Relaxed structures from a DFT study of interstitial W in BaTiO3 (R3m)

They can include metastable forms and reference structures, such as a clean host or a free molecule. Learned potentials proposed many of the starting structures, and made any amorphous part.

A periodic cell (Ba26O78Ti26W, charge +6), relaxed in r2SCAN:
131
Lattice="-2.8399 11.4772 -4.6628 -8.5196 -1.6396 -9.3255 -5.6797 6.5584 9.3255" pbc="T T T"
O -9.925 9.08 -11.566
O -9.9 4.131 -11.527
Ti -11.436 9.915 -10.473
O -14.177 13.112 -9.258
O -8.488 3.259 -9.25
O -9.969 5.753 -9.212
O -11.362 8.187 -9.238
Ba -8.516 8.201 -9.175
O -12.765 10.729 -9.172
O -9.92 10.675 -9.208
O -7.126 10.663 -9.241
Ti -11.371 6.557 -8.272
Ti -8.469 11.452 -8.272
Ti -8.505 1.617 -8.245
O -9.966 2.483 -6.973
O -11.371 4.909 -6.983
Ba -8.482 4.95 -7.001
Ba -11.368 9.785 -6.984
Ba -5.679 9.868 -6.971
O -8.513 0 -6.876
O -7.08 2.489 -6.902
O -5.666 4.92 -6.879
O -9.89 7.431 -6.887
O -7.086 7.437 -6.887
O -8.517 9.858 -6.872
O -10.071 12.32 -6.888
O -12.913 12.517 -6.68
Ti -11.285 3.346 -6.031
Ti -5.672 3.309 -5.915
Ti -8.487 8.238 -5.905
W -11.281 13.099 -5.775
Ti -14.293 13.753 -5.479
O -9.885 4.192 -4.757
Ba -11.358 6.646 -4.761
Ba -8.498 1.704 -4.692
Ba -5.66 6.59 -4.655
O -5.701 1.605 -4.55
O -4.278 4.09 -4.558
O -8.479 6.602 -4.58
O -4.216 9.03 -4.563
O -11.329 11.466 -4.649
Ba -8.454 11.471 -4.615
O -5.643 11.457 -4.556
O -10.064 13.895 -4.594
O -7.135 4.141 -4.537
O -12.692 9.012 -4.533
O -9.936 9.061 -4.539
O -7.036 9.071 -4.546
Ba -14.225 11.111 -4.477
O -12.799 13.635 -4.4
O -15.599 13.6 -4.311
Ti -2.911 4.905 -3.587
Ti -8.42 5.083 -3.591
Ti -11.31 9.804 -3.55
Ti -5.71 9.901 -3.527
Ti -14.206 14.78 -3.034
Ba -11.352 3.698 -2.918
Ba -5.651 3.312 -2.325
O -7.127 5.744 -2.262
O -12.763 5.832 -2.301
O -9.969 5.821 -2.285
Ba -14.238 8.187 -2.308
Ba -8.477 8.248 -2.309
Ba -5.673 13.136 -2.326
O -12.787 15.622 -2.261
O -4.257 0.838 -2.225
O -2.857 3.244 -2.219
O -4.315 5.738 -2.238
O -5.685 8.163 -2.227
Ba -2.899 8.164 -2.243
O -11.339 8.256 -2.248
O -12.795 10.707 -2.218
O -9.902 10.709 -2.246
O -7.08 10.702 -2.23
O -4.209 10.709 -2.198
Ba -11.331 13.109 -2.206
O -8.519 13.107 -2.223
O -8.6 3.205 -2.114
O -14.186 13.159 -2.088
Ti -2.861 1.646 -1.256
Ti -11.346 6.708 -1.315
Ti -5.683 6.588 -1.231
Ti -14.195 11.407 -1.159
Ti -8.557 11.518 -1.229
O -11.401 4.151 -0.21
Ba -14.176 4.933 0.017
Ba -2.832 4.918 -0.044
Ba -8.558 4.965 0.03
Ba -11.348 9.87 0.041
Ba -5.698 9.863 0.011
Ba -8.507 14.807 0.032
O -4.325 2.462 0.095
O -1.366 2.473 0.092
O -5.736 4.854 0.088
O -12.761 7.335 0.081
O -9.975 7.329 0.079
O -7.159 7.381 0.072
O -4.268 7.383 0.07
O -8.534 9.799 0.083
O -12.725 12.318 0.132
O -9.928 12.313 0.094
O -11.349 14.74 0.1
O -7.066 12.391 0.185
Ti -8.529 8.211 1.071
Ti -11.355 13.135 1.096
Ti -5.695 13.181 1.103
Ti -5.567 3.364 1.187
Ba -5.688 6.591 2.303
Ba -8.528 11.48 2.349
O -7.129 4.112 2.432
O -4.261 4.109 2.352
O -8.529 6.526 2.43
Ba -11.357 6.636 2.378
O -9.972 9.044 2.415
O -7.101 9.028 2.383
O -4.302 9.037 2.406
O -9.852 13.965 2.406
O -5.683 11.474 2.465
O -8.453 16.392 2.491
O -6.885 14.233 2.632
Ti -5.729 9.807 3.371
Ti -8.409 4.989 3.487
Ti -8.66 14.812 3.491
O -4.379 5.842 4.613
O -7.125 5.759 4.748
Ba -8.555 8.228 4.658
O -5.725 8.21 4.733
O -8.546 13.026 4.737
O -7.162 10.611 4.769
Ti -5.73 6.674 5.744
O -7.118 7.39 7.061

A periodic cell (Ba26O78Ti26W, charge +3, atomic moments summing to 0.9 μB), relaxed in r2SCAN:
131
Lattice="-2.8399 11.4772 -4.6628 -8.5196 -1.6396 -9.3255 -5.6797 6.5584 9.3255" pbc="T T T"
O -9.935 4.125 -11.539
O -9.946 8.998 -11.541
Ti -11.376 9.812 -10.554
Ba -8.527 8.181 -9.285
O -8.533 3.244 -9.216
O -9.93 5.757 -9.229
O -11.331 8.175 -9.221
O -12.798 10.635 -9.217
O -9.886 10.663 -9.217
O -7.108 10.661 -9.212
O -14.175 13.074 -9.216
Ti -8.551 1.632 -8.233
Ti -11.284 6.578 -8.243
Ti -8.548 11.474 -8.195
Ba -8.502 4.912 -6.995
Ba -11.345 9.806 -6.975
O -8.512 -0.06 -6.888
O -9.914 2.42 -6.89
O -7.052 2.464 -6.892
O -5.669 4.902 -6.906
O -9.895 7.392 -6.893
O -7.114 7.386 -6.88
O -8.508 9.806 -6.881
Ba -5.687 9.83 -6.906
O -12.761 12.249 -6.892
O -9.949 12.263 -6.9
O -11.231 4.873 -6.844
O -12.762 7.494 -6.832
Ti -11.275 3.201 -5.881
Ti -5.713 3.259 -5.866
Ti -8.493 8.194 -5.903
Ti -11.379 13.009 -5.917
Ba -8.502 1.598 -4.649
O -5.671 1.628 -4.569
O -9.899 4.071 -4.562
O -7.105 4.103 -4.592
O -8.516 6.508 -4.565
Ba -11.291 6.598 -4.601
Ba -5.689 6.55 -4.636
Ba -8.522 11.433 -4.637
Ba -14.227 11.477 -4.638
O -11.355 11.455 -4.566
Ba -2.88 11.468 -4.605
O -12.873 13.891 -4.558
O -9.915 13.937 -4.558
O -4.24 4.108 -4.548
O -9.981 9.024 -4.529
O -7.096 9.009 -4.535
O -4.32 9.013 -4.527
O -12.78 9.057 -4.53
O -5.705 11.433 -4.534
O -15.661 13.923 -4.545
Ti -8.516 4.896 -3.63
Ti -2.863 4.916 -3.559
Ti -11.373 9.844 -3.565
Ti -14.326 14.689 -3.558
Ti -5.713 9.835 -3.541
O -8.532 3.145 -2.302
Ba -11.406 3.219 -2.343
Ba -5.701 3.256 -2.305
O -10.071 5.767 -2.291
Ba -14.232 8.235 -2.299
Ba -8.534 8.178 -2.302
Ba -2.895 8.169 -2.294
Ba -11.382 13.084 -2.314
O -8.492 13.079 -2.255
Ba -5.676 13.079 -2.307
O -4.245 0.829 -2.22
O -2.846 3.247 -2.218
O -12.835 5.746 -2.196
O -7.12 5.707 -2.204
O -4.324 5.713 -2.171
O -5.729 8.129 -2.157
O -11.405 8.176 -2.21
O -7.126 10.643 -2.205
O -4.238 10.643 -2.205
O -12.815 10.689 -2.219
O -9.922 10.666 -2.213
O -14.212 13.114 -2.221
O -12.658 15.641 -2.199
Ti -2.864 1.641 -1.234
Ti -5.725 6.517 -1.222
Ti -11.399 6.637 -1.181
Ti -8.536 11.447 -1.209
Ti -14.221 11.478 -1.241
Ba -8.916 4.667 -0.359
Ba -2.867 4.92 0.044
Ba -5.684 9.793 0.048
Ba -11.394 9.859 0.021
Ba -8.477 14.737 0.046
O -4.283 2.484 0.097
O -1.398 2.461 0.109
O -11.438 4.851 0.12
O -12.796 7.378 0.095
O -9.946 7.368 0.089
O -8.51 9.781 0.095
O -12.742 12.325 0.107
O -9.938 12.294 0.095
O -7.072 12.297 0.109
O -11.35 14.734 0.11
O -7.133 7.234 0.242
O -4.201 7.398 0.179
O -5.806 4.957 0.252
Ti -5.69 3.136 1.147
Ti -11.358 13.06 1.138
Ti -5.671 13.072 1.09
Ti -8.627 8.26 1.173
Ti -7.234 5.66 1.449
Ba -11.403 6.546 2.353
O -8.581 6.633 2.449
O -9.943 9.046 2.399
Ba -8.533 11.489 2.356
O -5.701 11.483 2.444
O -9.937 13.947 2.437
O -7.154 13.959 2.449
O -8.567 16.377 2.449
O -7.05 4.01 2.452
O -4.187 4.125 2.475
O -7.054 9.041 2.461
Ba -5.199 6.817 2.697
Ti -8.56 14.735 3.436
Ti -5.698 9.921 3.457
W -8.536 4.9 3.629
O -7.158 5.708 4.664
Ba -8.514 8.238 4.712
O -7.131 10.684 4.778
O -8.554 13.086 4.785
O -4.293 5.761 4.868
O -5.688 8.17 4.856
Ti -5.583 6.63 5.95
O -7.15 7.362 7.102

A periodic cell (Ba26O78Ti26W, charge +5, atomic moments summing to 0.9 μB), relaxed in r2SCAN:
131
Lattice="-2.8399 11.4772 -4.6628 -8.5196 -1.6396 -9.3255 -5.6797 6.5584 9.3255" pbc="T T T"
O -9.938 4.129 -11.539
O -9.953 8.979 -11.543
Ti -11.417 9.826 -10.534
Ba -8.567 8.168 -9.271
O -8.541 3.245 -9.199
O -9.956 5.759 -9.221
O -11.347 8.175 -9.216
O -12.808 10.64 -9.22
O -9.877 10.672 -9.205
O -14.192 13.076 -9.211
Ti -8.573 1.647 -8.219
Ti -11.326 6.575 -8.246
Ti -8.672 11.51 -8.06
Ba -8.539 4.916 -6.977
Ba -11.38 9.806 -6.964
O -8.517 -0.061 -6.873
O -9.925 2.422 -6.887
O -7.054 2.471 -6.866
O -5.68 4.924 -6.922
O -9.899 7.412 -6.885
O -7.119 7.421 -6.901
O -8.494 9.839 -6.921
Ba -5.686 9.845 -6.891
O -12.771 12.251 -6.889
O -9.928 12.265 -6.919
O -11.257 4.872 -6.831
O -12.783 7.485 -6.831
Ti -11.294 3.211 -5.883
Ti -8.509 8.199 -5.902
Ti -11.502 13.066 -5.838
Ti -5.802 3.215 -5.718
Ba -8.557 1.605 -4.617
O -5.671 1.641 -4.57
O -9.9 4.075 -4.556
O -7.095 4.082 -4.59
O -4.252 4.106 -4.559
O -8.517 6.51 -4.579
Ba -11.311 6.615 -4.595
Ba -5.707 6.556 -4.648
Ba -8.538 11.433 -4.624
Ba -14.257 11.472 -4.627
O -11.356 11.457 -4.567
Ba -2.894 11.478 -4.594
O -12.839 13.848 -4.596
O -9.984 9.037 -4.537
O -7.106 9.026 -4.548
O -4.326 9.023 -4.538
O -12.787 9.065 -4.532
O -5.719 11.445 -4.534
O -15.667 13.914 -4.539
O -9.911 13.957 -4.528
Ti -8.595 4.946 -3.57
Ti -2.876 4.921 -3.567
Ti -5.709 9.835 -3.562
Ti -11.39 9.855 -3.569
Ti -14.392 14.705 -3.51
Ba -11.429 3.236 -2.326
O -8.539 3.154 -2.265
Ba -5.726 3.28 -2.263
O -10.022 5.745 -2.313
Ba -14.248 8.247 -2.294
Ba -8.543 8.191 -2.305
Ba -2.888 8.176 -2.297
Ba -11.403 13.083 -2.298
Ba -5.68 13.084 -2.299
O -4.248 0.825 -2.238
O -2.866 3.243 -2.21
O -7.103 5.732 -2.22
O -4.302 5.737 -2.223
O -12.825 5.751 -2.181
O -11.398 8.175 -2.208
O -5.713 8.175 -2.215
O -12.822 10.693 -2.212
O -9.932 10.69 -2.199
O -7.158 10.683 -2.197
O -4.245 10.655 -2.205
O -14.217 13.114 -2.224
O -8.539 13.143 -2.229
O -12.677 15.634 -2.206
Ti -5.683 6.567 -1.309
Ti -2.866 1.639 -1.235
Ti -8.542 11.437 -1.2
Ti -14.233 11.48 -1.232
Ti -11.419 6.676 -1.149
Ba -8.974 4.672 -0.279
Ba -2.871 4.932 0.039
Ba -11.43 9.857 0.037
O -11.338 14.832 0.009
O -4.291 2.472 0.113
O -1.401 2.469 0.12
O -11.46 4.829 0.134
O -7.119 7.317 0.136
O -12.792 7.378 0.094
O -9.956 7.366 0.088
O -8.547 9.818 0.102
Ba -5.689 9.804 0.052
O -12.758 12.347 0.119
O -9.975 12.341 0.113
O -7.095 12.306 0.111
Ba -8.483 14.761 0.057
O -5.731 4.95 0.161
O -4.226 7.399 0.159
Ti -5.705 13.085 1.09
Ti -5.665 3.096 1.167
Ti -7.053 5.781 1.181
Ti -8.673 8.331 1.204
Ti -11.365 12.942 1.23
O -7.105 4.234 2.381
Ba -11.43 6.545 2.372
O -8.437 6.502 2.359
O -9.922 8.98 2.403
O -7.078 9.032 2.448
Ba -8.541 11.495 2.381
O -5.716 11.481 2.443
O -9.96 13.968 2.422
O -7.165 13.962 2.44
O -4.207 4.133 2.474
O -8.574 16.383 2.463
Ba -5.236 6.809 2.79
Ti -8.573 14.736 3.433
Ti -5.715 9.924 3.454
W -8.576 4.894 3.664
O -9.877 5.741 4.666
O -7.17 5.718 4.669
Ba -8.511 8.243 4.727
O -7.141 10.681 4.774
O -8.567 13.086 4.77
O -4.294 5.759 4.894
O -5.7 8.182 4.881
Ti -5.586 6.64 5.982
O -7.148 7.365 7.117

A periodic cell (Ba12O36Ti12W, charge +4), relaxed in r2SCAN with forces of up to 0.33 eV/Å left:
61
Lattice="-5.6797 6.5584 -4.6628 2.8399 8.198 4.6628 5.6797 6.5584 -4.6628" pbc="T T T"
O 2.838 9.782 -6.9
Ba 0.074 9.837 -6.844
O 1.343 12.321 -6.808
Ti -2.798 8.197 -5.656
Ti 2.898 8.296 -5.656
Ti 0.101 13.185 -5.69
O 4.15 13.914 -4.751
O -2.814 6.563 -4.563
Ba 0.015 6.551 -4.617
O -1.47 9.031 -4.592
O 4.205 8.993 -4.592
Ba 2.779 11.482 -4.648
O -4.272 9.004 -4.498
O 1.356 9.062 -4.539
O -0.072 11.454 -4.501
O 1.312 13.951 -4.529
O 2.775 16.381 -4.543
Ba -5.415 6.679 -4.397
O 2.842 6.729 -4.328
O 1.584 18.814 -4.298
Ti -0.014 9.863 -3.499
Ti -2.694 4.881 -3.435
Ti 5.736 9.858 -3.391
Ti 2.727 14.91 -3.372
W 2.85 4.937 -3.128
Ba 5.291 12.982 -2.835
O -1.473 5.695 -2.301
O 1.31 5.671 -2.265
O -0.067 8.187 -2.303
O 4.118 15.484 -2.274
Ba -0.036 3.249 -2.174
O 2.739 3.255 -2.196
O 4.181 5.731 -2.151
Ba -2.863 8.238 -2.216
O 5.584 8.155 -2.155
O 1.325 10.64 -2.19
O 4.113 10.647 -2.189
O 6.932 10.646 -2.214
O -1.517 10.695 -2.194
O 2.707 13.05 -2.233
Ba -0.057 13.148 -2.233
O 1.343 15.598 -2.238
Ba 2.819 8.262 -2.15
Ti 2.682 11.455 -1.261
Ti -0.057 6.697 -1.202
Ti -2.711 11.471 -0.999
Ti 6.484 13.573 -0.724
O 4.743 12.572 -0.105
O 1.281 7.329 -0.013
O -0.09 4.766 0.059
Ba -0.032 9.803 0.135
Ba 5.61 9.881 0.086
O -1.394 12.28 0.089
O 1.459 12.299 0.136
Ba 2.756 4.959 0.226
O 4.106 7.365 0.248
O 2.746 9.823 0.241
Ti 2.871 8.263 1.288
O 4.131 8.986 2.492
O 2.487 6.535 2.704
O 1.191 8.729 2.676

A periodic cell (Ba12O36Ti12W, charge +3, atomic moments summing to 0.9 μB), relaxed in r2SCAN with forces of up to 0.31 eV/Å left:
61
Lattice="-5.6797 6.5584 -4.6628 2.8399 8.198 4.6628 5.6797 6.5584 -4.6628" pbc="T T T"
O -2.845 9.793 -6.907
O -0.082 14.662 -6.882
O 1.39 17.133 -6.873
O 2.809 9.779 -6.792
Ba -0.007 9.859 -6.826
O 1.332 12.238 -6.849
O -1.448 12.255 -6.826
Ti -0.117 13.059 -5.898
Ti 2.959 8.212 -5.676
O 1.885 14.155 -4.707
Ba -2.863 11.413 -4.557
Ba 2.782 11.47 -4.57
Ba 0.035 16.351 -4.61
Ba 2.803 21.263 -4.635
Ba -0.044 6.525 -4.477
O 2.823 6.525 -4.487
O -1.419 8.995 -4.529
O 4.212 9.008 -4.502
O -1.326 13.9 -4.504
O 1.405 18.875 -4.53
O 1.334 8.976 -4.4
O -0.035 11.425 -4.405
O 4.448 13.803 -4.321
O 2.822 16.557 -4.334
Ti -0.051 9.785 -3.463
Ti 5.605 9.915 -3.397
W 2.911 14.756 -3.163
Ba -3.196 7.983 -2.804
Ba 0.005 3.256 -2.233
O 1.369 5.739 -2.177
Ba 2.789 8.166 -2.225
O 4.258 10.627 -2.222
O -2.78 13.017 -2.189
Ba 0.001 13.042 -2.199
O 2.834 13.059 -2.165
Ba 5.768 13.076 -2.19
O -1.38 15.524 -2.232
O 1.385 15.53 -2.206
O -1.444 5.722 -2.139
O 1.444 10.639 -2.103
O 4.249 15.551 -2.123
O -0.24 8.171 -1.957
O -1.553 10.388 -1.969
Ti -0.083 16.416 -1.247
Ti -0.018 6.431 -1.114
Ti 2.844 11.411 -1.097
Ti -2.848 11.49 -1.065
Ti -1.94 8.677 -0.713
O 1.343 2.435 -0.04
O 2.937 9.786 0.15
O -1.388 12.248 0.134
O 4.288 12.289 0.125
O -0.009 14.579 0.063
O -0.004 4.856 0.152
O 1.551 7.354 0.175
O 1.44 12.263 0.198
Ba 0.322 9.914 0.3
Ti 5.648 13.078 1.148
Ti 2.934 8.107 1.156
Ti -0.021 13.023 1.189
O 1.403 9.008 2.55

A periodic cell (Ba12O36Ti12W, charge +5, atomic moments summing to 0.9 μB), relaxed in r2SCAN with forces of up to 0.35 eV/Å left:
61
Lattice="-5.6797 6.5584 -4.6628 2.8399 8.198 4.6628 5.6797 6.5584 -4.6628" pbc="T T T"
O 1.339 12.351 -6.977
O 2.745 9.821 -6.871
Ba -0.03 9.863 -6.934
O -1.442 12.187 -6.855
Ti 0.027 13.241 -5.882
Ba 3.022 12 -5.052
O 1.344 13.962 -4.66
O -2.896 6.548 -4.605
Ba 5.605 6.591 -4.634
O -1.459 9.057 -4.581
O 4.213 14.093 -4.584
O 2.776 16.408 -4.596
O 1.376 18.808 -4.578
O 2.832 6.426 -4.518
O 3.906 9.166 -4.489
O -1.454 13.815 -4.537
O 1.363 8.741 -4.441
O 0.508 11.141 -4.36
Ti 2.312 10.11 -3.599
Ti 2.859 4.935 -3.47
Ti 5.649 9.909 -3.506
Ti 2.835 14.897 -3.525
W -0.23 9.701 -3.345
O -1.352 5.851 -2.36
O 3.903 10.593 -2.421
Ba -0.066 3.273 -2.31
O -0.054 8.214 -2.267
O 5.558 8.178 -2.255
Ba -2.987 8.262 -2.348
O -1.471 10.648 -2.328
O 6.919 10.658 -2.28
O 2.738 13.027 -2.261
Ba -0.019 13.106 -2.338
Ba 5.598 13.15 -2.305
O 1.329 15.586 -2.276
O 2.753 3.209 -2.228
O 1.382 5.713 -2.245
O -2.927 13.039 -2.218
O -1.474 15.516 -2.245
O 4.17 15.587 -2.246
Ba 2.899 7.89 -2.068
O 1.346 10.439 -2.045
Ti -0.077 16.342 -1.309
Ti 5.646 16.411 -1.256
Ti 0.09 6.486 -1.154
Ti -2.983 11.595 -1.081
Ti 2.82 11.609 -1.07
O -0.064 4.954 0.036
Ba 5.607 9.843 0.022
O 4.196 12.235 0.035
O -1.474 12.31 0.043
Ba 2.793 14.697 0.003
O 1.191 2.49 0.093
Ba 2.747 4.889 0.054
O 1.371 7.342 0.066
Ba -0.037 9.841 0.12
O 1.34 12.282 0.067
O 2.831 9.715 0.15
Ti -0.088 13.164 1.022
Ti 2.835 8.194 1.161
O 1.337 9.026 2.461

A periodic cell (Ba12O36Ti12W, charge +6), relaxed in r2SCAN with forces of up to 0.17 eV/Å left:
61
Lattice="-5.6797 6.5584 -4.6628 2.8399 8.198 4.6628 5.6797 6.5584 -4.6628" pbc="T T T"
O -2.837 9.786 -6.951
Ba 0.007 9.755 -6.932
O -1.396 12.217 -6.923
O 1.413 12.234 -6.925
O 0.014 14.667 -6.893
O 1.498 17.133 -6.925
Ti 2.933 8.272 -5.848
Ti 0.065 13.127 -5.782
Ba 2.865 11.434 -4.655
Ba 0.043 16.409 -4.651
O -2.948 6.485 -4.606
O -4.293 8.912 -4.608
O 4.226 8.939 -4.56
O -1.438 9.056 -4.569
O 1.351 9.078 -4.622
Ba -2.777 11.381 -4.614
O -0.01 11.469 -4.569
O 1.477 13.88 -4.554
O 4.238 13.913 -4.616
O -1.379 13.955 -4.602
Ba -0.357 6.686 -4.548
O 2.856 16.363 -4.52
O 2.52 6.703 -4.358
Ti 5.76 9.658 -3.592
Ti -0.012 9.81 -3.64
Ti 2.871 14.718 -3.564
Ti 2.856 4.878 -3.101
Ba 5.99 12.814 -2.912
Ba -0.052 3.24 -2.275
O -1.415 5.722 -2.282
Ba -2.867 8.154 -2.312
O 0.002 8.155 -2.272
Ba 2.85 8.195 -2.256
O -2.784 13.068 -2.32
Ba 0.004 13.103 -2.318
O -1.417 15.569 -2.289
O 5.638 17.959 -2.289
O 1.415 5.7 -2.158
O -1.395 10.636 -2.207
O 1.475 10.721 -2.233
O 1.374 15.549 -2.236
O 4.198 10.733 -2.119
O 3.065 13.116 -2.077
O 4.364 15.258 -2.078
Ti -0.073 6.567 -1.346
Ti -2.718 11.343 -1.265
Ti -0.075 16.26 -1.239
W 2.755 11.407 -1.114
Ti 4.818 13.71 -0.865
O 6.433 12.69 -0.224
O -0.003 4.68 0.007
O 1.571 7.462 0.014
O 1.347 12.254 -0.018
Ba 8.432 14.671 0.021
Ba -0.001 9.752 0.07
O 2.864 9.949 0.062
O -1.525 12.267 0.101
O 3.986 12.465 0.215
Ti -0.188 13.093 1.145
Ti 2.924 8.052 1.17
O 1.362 8.962 2.483

A periodic cell (Ba12O36Ti12W, charge +6), relaxed in HSE06 with forces of up to 0.14 eV/Å left:
61
Lattice="-5.6797 6.5584 -4.6628 2.8399 8.198 4.6628 5.6797 6.5584 -4.6628" pbc="T T T"
O -1.327 12.383 -6.995
O 0.052 14.786 -6.968
O -2.73 9.893 -6.921
O 1.426 12.376 -6.922
O 2.744 9.746 -6.733
Ti 0.019 13.265 -6.058
W 2.932 8.163 -5.746
Ti -0.04 8.828 -5.465
O 0.017 10.671 -4.86
O 1.504 18.867 -4.838
Ba -2.717 11.477 -4.706
Ba 0.077 16.433 -4.656
O -2.815 6.52 -4.616
O 4.164 8.98 -4.611
Ba 2.801 11.508 -4.642
O -1.329 13.89 -4.628
O 2.908 16.313 -4.578
O 4.309 13.945 -4.492
O 1.493 13.981 -4.483
O 1.406 8.683 -4.371
O -1.345 8.682 -4.327
Ti 2.85 14.826 -3.583
Ti 5.861 9.986 -3.521
Ti 2.731 4.914 -3.41
Ti 0.04 9.862 -3.052
Ba 2.868 18.426 -2.908
O -4.198 10.687 -2.387
Ba 0.002 3.288 -2.31
O 1.505 5.707 -2.321
Ba -2.837 8.216 -2.259
Ba 2.885 8.176 -2.273
O -1.349 10.713 -2.301
O 4.291 10.666 -2.26
O -2.751 13.144 -2.338
Ba 5.693 13.126 -2.305
Ba 0.101 13.176 -2.287
O -1.272 15.622 -2.267
O -1.352 5.809 -2.174
O 1.45 10.678 -2.237
O 0.035 8.217 -2.06
O 2.879 13.029 -2.133
O 4.132 15.793 -1.999
O 1.622 15.895 -2.033
Ti -2.85 11.68 -1.331
Ti 3.008 11.447 -1.239
Ti -0.087 16.434 -1.231
Ti -0.101 6.612 -1.09
O -1.342 12.379 -0.061
O 1.435 2.499 0.019
O 5.722 14.733 0
O 0.019 4.883 0.068
O 1.534 7.349 0.09
O 2.898 9.768 0.089
Ba 0.046 9.899 0.139
O 4.348 12.246 0.115
O 1.359 12.293 0.231
Ba 2.856 14.395 0.168
Ti 2.945 8.128 0.937
Ti 0.029 13.232 1.048
O 1.305 9.054 2.447
Ba 2.893 8.272 4.603

A periodic cell (Ba12O36Ti12W, charge +5, net moment 1 μB), relaxed in HSE06 with forces of up to 0.12 eV/Å left:
61
Lattice="-5.6797 6.5584 -4.6628 2.8399 8.198 4.6628 5.6797 6.5584 -4.6628" pbc="T T T"
Ba -0.017 13.085 -9.218
O 1.372 12.234 -7.033
O -2.909 9.767 -6.806
O 1.507 17.252 -6.779
Ti -0.217 13.179 -5.695
Ba 2.331 11.221 -4.943
O -2.869 6.457 -4.588
O 1.283 8.96 -4.565
O -0.144 11.418 -4.561
O 4.215 13.82 -4.551
O -1.414 13.947 -4.576
O 1.385 13.906 -4.575
O -1.471 8.963 -4.531
O 4.258 9.011 -4.488
O 2.844 16.312 -4.55
O 2.802 6.486 -4.423
O 1.326 18.865 -4.35
Ti -0.174 9.713 -3.585
Ti -3.042 4.978 -3.537
Ti 5.603 9.619 -3.49
Ti 4.282 12.31 -3.476
Ti 2.618 14.801 -3.496
Ti 2.896 4.987 -3.323
O -1.432 5.691 -2.258
Ba -2.926 8.109 -2.277
Ba 2.723 8.185 -2.294
O 4.26 10.769 -2.271
O 2.906 13.028 -2.306
Ba -0.045 13.061 -2.279
O 1.416 15.519 -2.285
Ba 2.74 17.988 -2.313
Ba -0.079 3.25 -2.211
O 1.33 5.697 -2.181
O -0.063 8.137 -2.231
O 5.608 8.181 -2.203
O -1.433 10.591 -2.203
O 1.527 10.69 -2.189
O -2.755 13.123 -2.226
O 4.308 15.502 -2.201
O -1.391 15.596 -2.221
O 5.647 17.884 -2.246
O 4.177 5.754 -2.147
Ba 6.092 13.243 -1.789
Ti -0.095 6.505 -1.349
Ti 5.581 16.351 -1.253
Ti -2.745 11.293 -1.18
Ti -0.141 16.392 -1.202
W 2.754 11.412 -0.982
O 2.859 9.88 0.024
O 1.456 12.236 0.008
O 4.147 12.246 0.03
Ba 2.809 14.729 0.01
O 1.339 2.414 0.138
Ba 2.714 4.875 0.109
Ba -0.06 9.701 0.088
Ba 5.653 9.878 0.065
O -1.396 12.227 0.088
O -0.088 4.905 0.17
O 1.506 7.415 0.201
Ti 2.766 8.053 1.282
O 1.453 9.011 2.467

A periodic cell (Ba12O36Ti12W, charge +4), relaxed in HSE06 with forces of up to 0.16 eV/Å left:
61
Lattice="-5.6797 6.5584 -4.6628 2.8399 8.198 4.6628 5.6797 6.5584 -4.6628" pbc="T T T"
O 2.907 9.723 -6.866
O -2.887 9.836 -6.856
Ba 0.098 9.839 -6.9
O -1.458 12.297 -6.818
O 1.355 12.358 -6.774
O -0.052 14.701 -6.787
O 1.39 17.243 -6.76
Ti 0.123 13.191 -5.728
Ba 2.795 11.441 -4.689
O 4.19 13.918 -4.727
Ba 0.032 6.547 -4.647
O -1.389 9.055 -4.564
O 1.389 9.055 -4.558
O -2.747 6.55 -4.541
O -4.252 9.013 -4.463
O 4.316 9.003 -4.523
Ba -2.901 11.463 -4.475
O -0.027 11.457 -4.509
O 1.361 13.975 -4.511
O 2.82 16.348 -4.5
Ba -5.361 6.665 -4.416
O 2.908 6.725 -4.331
O 1.637 18.845 -4.303
Ti -0.034 9.835 -3.608
Ti 5.622 9.783 -3.547
Ti 2.694 14.871 -3.454
W 2.898 4.95 -3.149
Ba 5.31 12.962 -2.847
O -1.384 5.715 -2.253
O -0.021 8.149 -2.271
Ba -2.839 8.225 -2.272
Ba -0.086 13.106 -2.274
Ba -0.043 3.206 -2.202
O 1.373 5.673 -2.245
Ba 2.822 8.265 -2.213
O -1.514 10.705 -2.177
O 1.378 10.65 -2.195
O 4.152 10.654 -2.198
O 2.755 13.048 -2.25
O 4.245 15.532 -2.196
O 1.414 15.588 -2.241
O -1.359 15.618 -2.086
Ti -0.131 6.626 -1.298
Ti 2.696 11.454 -1.315
Ti -2.886 11.386 -1.165
Ti 5.623 16.4 -1.175
Ti -0.011 16.348 -1.14
Ti 6.526 13.585 -0.717
O 4.811 12.588 -0.106
Ba -0.047 9.814 0.042
O -0.026 4.774 0.079
O 1.403 7.38 0.107
Ba 5.568 9.867 0.056
O 1.52 12.306 0.131
O -1.253 12.329 0.183
O 4.129 7.366 0.272
O 2.77 9.792 0.254
Ti 2.731 8.16 1.126
Ti 0.131 13.066 1.069
O 2.55 6.555 2.723
O 1.262 8.737 2.705
